First-principles data

infinite-layer CuSrO2 (P4/mmm) by GGA-PBEsol → density 5.843 g/cm³, mean distance to the nearest neighbour 2.109 Å, lattice constant a 3.894 Å, lattice constant c 3.434 Å, mean distance from the Cu site to its 4 nearest neighbours 1.947 Å; vs experiment: a = 3.928, c = 3.433 Å; CuSrO2 (Cmcm): density = 5.32 g/cm³ (single crystal, X-ray density)
In2AgNi (C2/m) by GGA-PBEsol → density 8.527 g/cm³, mean distance to the nearest neighbour 2.647 Å, lattice constant a 10.74 Å, lattice constant b 8.968 Å, lattice constant c 5.448 Å, β of the conventional cell 118.0 °
Ti6FeTeS (P-6) by r2SCAN meta-GGA → density 5.868 g/cm³, mean distance to the nearest neighbour 2.507 Å, lattice constant a 7.039 Å, lattice constant c 3.316 Å, mean distance from the Ti site to its 2 nearest neighbours 2.475 Å
VLiS2 (C2/m) by GGA-PBEsol → density 3.504 g/cm³, mean distance to the nearest neighbour 2.410 Å, lattice constant a 5.748 Å, lattice constant b 3.291 Å, lattice constant c 6.112 Å, β of the conventional cell 90.09 °
ordered Ge0.75Sn0.25Te (P4/mmm) by r2SCAN meta-GGA → density 6.259 g/cm³, mean distance to the nearest neighbour 2.981 Å, lattice constant a 4.303 Å, lattice constant c 12.14 Å, mean distance from the Ge site to its 6 nearest neighbours 3.030 Å
SnHfGa2Cu2O8 (Imm2) by r2SCAN meta-GGA → density 7.088 g/cm³, mean distance to the nearest neighbour 2.004 Å, lattice constant a 5.953 Å, lattice constant b 6.054 Å, lattice constant c 8.993 Å, mean distance from the Ga site to its 6 nearest neighbours 2.020 Å
FeB-type HfSi by r2SCAN meta-GGA → density 10.16 g/cm³, mean distance to the nearest neighbour 2.575 Å, lattice constant a 6.859 Å, lattice constant b 3.773 Å, lattice constant c 5.220 Å, mean distance from the Hf site to its 7 nearest neighbours 2.745 Å; vs experiment: density = 10.27 g/cm³ (FeB type), a = 6.889, b = 3.772, c = 5.223 Å (diffraction, on the paper's own axes)
PtCo2Si6 (P-3m1) by GGA-PBEsol → density 6.506 g/cm³, mean distance to the nearest neighbour 2.298 Å, lattice constant a 3.803 Å, lattice constant c 9.813 Å, mean distance from the Pt site to its 8 nearest neighbours 2.494 Å
AlB5N3P3 (P3m1) by r2SCAN+D3(BJ) → density 3.130 g/cm³, mean distance to the nearest neighbour 1.729 Å, lattice constant a 2.785 Å, lattice constant c 17.07 Å, mean distance from the Al site to its first shell of neighbours 1.975 Å
PtZr2S2Se4 (P3m1) by rev-vdW-DF2 → density 6.131 g/cm³, mean distance to the nearest neighbour 2.587 Å, lattice constant a 3.703 Å, lattice constant c 17.27 Å, mean distance from the Zr site to its 6 nearest neighbours 2.659 Å
Ag3Rb5 (P3m1) by GGA-PBE → density 2.619 g/cm³, mean distance to the nearest neighbour 3.524 Å, lattice constant a 4.867 Å, lattice constant c 23.20 Å, mean distance from the Rb site to its first shell of neighbours 4.283 Å
Sn2CGe (P6_3mc) by GGA-PBE → density 5.911 g/cm³, mean distance to the nearest neighbour 2.348 Å, lattice constant a 3.952 Å, lattice constant c 13.38 Å, mean distance from the Sn site to its first shell of neighbours 2.328 Å
Cr2MnSb3 (P-3m1) by GGA-PBEsol → density 7.562 g/cm³, mean distance to the nearest neighbour 2.685 Å, lattice constant a 3.970 Å, lattice constant c 16.86 Å, mean distance from the Sb site to its 6 nearest neighbours 2.689 Å
MoSSe (P-6m2) by PBE+D3(BJ) → density 6.211 g/cm³, mean distance to the nearest neighbour 2.454 Å, lattice constant a 3.211 Å, lattice constant c 24.79 Å, mean distance from the Mo site to its 6 nearest neighbours 2.464 Å
zinc-blende AlAs, (001) biaxial strain, ε = -4.5% by GGA-PBE → density 3.785 g/cm³, mean distance to the nearest neighbour 2.444 Å, shortest distance from As to its first shell of neighbours 2.444 Å, longest distance from As to its first shell of neighbours 2.444 Å, strain normal to the (001) plane 4.091 %; vs experiment: unstrained AlAs (F-43m): density = 3.73 g/cm³ (300 K)
W3Hf2N5 (R-3m) by GGA-PBEsol → density 15.41 g/cm³, mean distance to the nearest neighbour 2.183 Å, lattice constant a 3.206 Å, lattice constant c 35.54 Å, mean distance from the W site to its 6 nearest neighbours 2.164 Å
TaGeSi (Cm) by DFT-LDA → density 10.45 g/cm³, mean distance to the nearest neighbour 2.674 Å, lattice constant a 12.45 Å, lattice constant b 4.658 Å, lattice constant c 4.736 Å, β of the conventional cell 102.0 °
PbZrSrBaO6 (Pmm2) by GGA-PBE → density 6.667 g/cm³, mean distance to the nearest neighbour 2.234 Å, lattice constant a 5.984 Å, lattice constant b 6.011 Å, lattice constant c 4.288 Å, mean distance from the Zr site to its 5 nearest neighbours 2.076 Å
HgS (P63mc) by r2SCAN meta-GGA → density 7.382 g/cm³, mean distance to the nearest neighbour 2.570 Å, lattice constant a 4.199 Å, lattice constant c 13.71 Å, mean distance from the Hg site to its 4 nearest neighbours 2.571 Å; vs experiment: HgS (red, P3121): density = 8.09 g/cm³ (298 K)
NiCoPd (P-6m2) by GGA-PBE → density 9.793 g/cm³, mean distance to the nearest neighbour 2.448 Å, lattice constant a 4.107 Å, lattice constant c 2.600 Å, mean distance from the Pd site to its 8 nearest neighbours 2.678 Å
Ni2CoIrSi8 (Cm) by GGA-PBE → density 5.966 g/cm³, mean distance to the nearest neighbour 2.338 Å, lattice constant a 12.88 Å, lattice constant b 3.868 Å, lattice constant c 6.729 Å, β of the conventional cell 99.77 °
GaIn2As3 (P3m1) by GGA-PBE → density 5.234 g/cm³, mean distance to the nearest neighbour 2.584 Å, lattice constant a 4.278 Å, lattice constant c 10.49 Å, mean distance from the As site to its 4 nearest neighbours 2.622 Å
rock-salt SnSe, (001) biaxial strain, ε = -2% by GGA-PBEsol → density 6.497 g/cm³, mean distance to the nearest neighbour 2.912 Å, shortest distance from Sn to its first shell of neighbours 2.912 Å, longest distance from Sn to its first shell of neighbours 2.980 Å, strain normal to the (001) plane 0.306 %; vs experiment: unstrained SnSe (orthorhombic distorted rock salt, Pnma): density = 6.18 g/cm³ (300 K)
Ag2TeO3 (C2/m) by GGA-PBEsol → density 5.907 g/cm³, mean distance to the nearest neighbour 2.015 Å, lattice constant a 11.57 Å, lattice constant b 6.151 Å, lattice constant c 7.448 Å, β of the conventional cell 123.9 °
Sb2Se5 (Fdd2) by GGA-PBEsol → density 5.083 g/cm³, mean distance to the nearest neighbour 2.464 Å, lattice constant a 10.30 Å, lattice constant b 23.21 Å, lattice constant c 6.980 Å, mean distance from the Sb site to its 4 nearest neighbours 2.779 Å
YSc6N7 (R-3m) by GGA-PBE → density 4.539 g/cm³, mean distance to the nearest neighbour 2.278 Å, lattice constant a 3.232 Å, lattice constant c 55.41 Å, mean distance from the Y site to its 6 nearest neighbours 2.371 Å
PdAg2Br4 (P4/mmm) by GGA-PBEsol → density 6.133 g/cm³, mean distance to the nearest neighbour 2.593 Å, lattice constant a 6.947 Å, lattice constant c 3.600 Å, mean distance from the Ag site to its 8 nearest neighbours 3.046 Å
ScSn2TaO6 (Pmm2) by GGA-PBE → density 6.437 g/cm³, mean distance to the nearest neighbour 2.009 Å, lattice constant a 3.942 Å, lattice constant b 8.022 Å, lattice constant c 4.563 Å, mean distance from the Sn site to its 6 nearest neighbours 2.551 Å
Pd2Si (I4/mmm) by GGA-PBE → density 8.469 g/cm³, mean distance to the nearest neighbour 2.486 Å, lattice constant a 3.987 Å, lattice constant c 5.945 Å, mean distance from the Pd site to its 10 nearest neighbours 2.717 Å; vs experiment: Pd2Si (P-62m): density = 9.59 g/cm³
2H-WTe2 (P63/mmc) by rev-vdW-DF2 (remark: doubtful) → density 9.422 g/cm³, lattice constant c 14.21 Å; vs experiment: WTe2 (orthorhombic, Pmn21): density = 9.43 g/cm³ (298 K)
SnSi2O6 (C222) by GGA-PBEsol → density 3.057 g/cm³, mean distance to the nearest neighbour 1.661 Å, lattice constant a 5.240 Å, lattice constant b 9.543 Å, lattice constant c 5.883 Å, mean distance from the Sn site to its 4 nearest neighbours 1.924 Å
pentlandite Co9S8, (001) biaxial strain, ε = -2% by r2SCAN meta-GGA → density 5.839 g/cm³, mean distance to the nearest neighbour 2.109 Å, shortest distance from S to its first shell of neighbours 2.062 Å, longest distance from S to its first shell of neighbours 2.385 Å, strain normal to the (001) plane 1.625 %; vs experiment: unstrained Co9S8 (pentlandite, Fm-3m): density = 5.34 g/cm³ (X-ray cell)